Computed values

Ga2PSb (P3m1), (11-20) surface, 6.1 Å film by r²SCAN => electron affinity 4.50 eV
orthorhombic AlMoO₈Sr₄ (Cmmm) by r²SCAN => density of states within about 0.4 eV of the Fermi level 0.170 states/eV per atom, spin polarisation near the Fermi level 94.95 %
ScNi2In (Fm-3m) by r²SCAN+rVV10 => density of states within about 0.4 eV of the Fermi level 0.636 states/eV per atom
cubic AuZn₂Zr (F4̄3m), neutral H at an interstitial site (Hᵢ), 32-atom host supercell by PBEsol => density of states within about 0.4 eV of the Fermi level 0.363 states/eV per atom
orthorhombic AsCrTe (Pca2₁), (100) surface, d_slab = 9.4 Å by SCAN+rVV10 => largest spin moment on one atom 3.336 μB
scheelite-type O₄ScV, Bi atom occupying a Sc lattice site (Bi_Sc), 1 out of 8 by SCAN+rVV10 => theoretical widest gap near the Fermi level 2.391 eV, theoretical gap between filled and empty levels 2.391 eV; vs lab value: undoped O4ScV (I41/amd): optical gap = 3.49 eV (77 K, lowest band of the luminescence excitation spectrum)
tetragonal GaGeMn (P4/nmm), Sb atom occupying a Ge lattice site (SbGe), 1 out of 8 by HSE06 => density of states within about 0.4 eV of the Fermi level 0.287 states/eV per atom, spin polarisation near the Fermi level -4.03 %, largest spin moment on one atom 4.088 μB
D011 Al₃Ni, Ag atom occupying a Ni lattice site (AgNi), 1 out of 8 by HSE06 => density of states within about 0.4 eV of the Fermi level 0.230 states/eV per atom
hexagonal CaMg₃ (P6₃/mmc), (0001) surface, d_slab = 10.6 Å by r²SCAN+D4 (remark: doubtful) => density of states within about 0.2 eV of the Fermi level 0.585 states/eV per atom
SrAgZn2In (Imm2) by HISS => density of states within about 0.2 eV of the Fermi level 0.431 states/eV per atom
tetragonal Al₅CoIr₄ (P4/mmm), Cu atom occupying a Co lattice site (CuCo), 1 out of 4 by PBEsol => density of states within about 0.4 eV of the Fermi level 0.292 states/eV per atom, net spin moment of the cell 0.000 μB, largest spin moment on one atom 0.000 μB
tetragonal Al₅Co₄Ta (P4/mmm), (101) surface, d_slab = 8.3 Å by HSE06 (remark: doubtful: it includes the strain energy of another functional's geometry) => surface energy 3.03 J/m2
orthorhombic Au₃Ba₂Sb₄Sn (C222), Y atom occupying a Ba lattice site (YBa), 1 out of 6 by AM05 => density of states within about 0.4 eV of the Fermi level 0.322 states/eV per atom
tetragonal BaIrRhSn₂ (I4̄m2), (100) surface, d_slab = 8.9 Å by rMS-RPBEl (remark: doubtful: it includes the strain energy of another functional's geometry) => surface energy 0.90 J/m2
tetragonal BaGaPtSn₂ (I4mm) by r²SCAN => density of states within about 0.4 eV of the Fermi level 0.345 states/eV per atom
tetragonal Br₅InK₄ (I4/m), (001) surface, d_slab = 6.5 Å by HSE06 => theoretical band gap 4.58 eV
monoclinic AgSbTe₂ (C2/m), (010) surface, d_slab = 6.5 Å by PET-OMat-S (machine-learned potential) => surface energy 0.37 J/m2
hexagonal Cu₂GePd₆ (P6̄2m), neutral Cu antisite on the Pd site (CuPd) (13-fold site), 27-atom cell, chemical potentials of the pure elements by PBEsol => defect formation energy 0.18 eV
rhombohedral B₆C₃La₂Pu (R3̄m) by PET-OMat-S (machine-learned potential) (remark: not the ground state) => shear modulus (Hill average) 97.88 GPa, Young's modulus (Hill average) 240.3 GPa, elastic constant C11 340.9 GPa, elastic constant C12 69.49 GPa, elastic constant C13 69.66 GPa, elastic constant C33 239.7 GPa
tetragonal GaNiV (I4mm) by HSE06 (remark: doubtful: it includes the strain energy of another functional's geometry) => energy of formation -0.28 eV/atom
orthorhombic Mo₆Nb₅Ta (Immm) by MACE-MPA-0 (machine-learned potential) => volume 16.9 Å³/atom
tetragonal ordered Ba₁.₅Ca₀.₅Mg (P4/mmm), (101) surface, d_slab = 8.2 Å by LDA => work function 2.75 eV
monoclinic ordered WS₁.₅Te₀.₅ (P2/m), sheet, 2L by HISS => ionization energy 6.28 eV
orthorhombic B₂Ru by r²SCAN+rVV10 (remark: doubtful: it includes the strain energy of another functional's geometry) => energy of formation -0.31 eV/atom
Bi2Si2O7 (C2/m), (110) surface, 11.1 Å film by r²SCAN+D3(BJ)-ATM => ionization energy 6.39 eV
orthorhombic NbReSe₈W₂ (Imm2), neutral Se vacancy (VSe) (site 4 of 4), 24-atom host supercell by r²SCAN+rVV10 => theoretical widest gap near the Fermi level 0.455 eV, theoretical gap between filled and empty levels 0.455 eV
cubic BaZn (Pm3̄m), (110) surface, d_slab = 5.6 Å by vdW-DF-cx (remark: doubtful: it includes the strain energy of another functional's geometry) => surface energy 0.80 J/m2
trigonal ordered GaP₀.₂₅As₀.₇₅ (P3m1), neutral P antisite on the As site (PAs) (site 2 of 6), 48-atom host supercell by TPSSh => theoretical widest gap near the Fermi level 1.310 eV, theoretical gap between filled and empty levels 1.310 eV; vs lab value: GaP0.25As0.75 (alloy, F-43m): band gap = 1.72 eV (film, photoluminescence)
Sn2Se3 (P-3m1) by optB88-vdW => bulk modulus 37 GPa
Al (P4132), Zn substituting for Al (site 1 of 2), 1 in 40 by PBEsol => substitution energy 0.09 eV
orthorhombic Ca₃In₃Mg₂ (Immm), (010) surface, d_slab = 9.8 Å by r²SCAN+D3(BJ)-ATM (remark: doubtful: it includes the strain energy of another functional's geometry) => surface energy 0.74 J/m2
NbPdGa (I4mm) by PBEsol => bulk modulus 187 GPa